MnVO4 (space group Cmmm) was studied in PBEsol, where its volume equals 9.4 Å³ per atom. perovskite strontium cobaltite (+0.5% biaxial strain in the (001) plane) was studied in PET-OMat-S (machine-learned potential), where its volume equals 11.6 Å³ per atom. When unstrained SrCoO3 (Pm-3m) is measured, the volume is 11.23 Å³/atom (diffraction).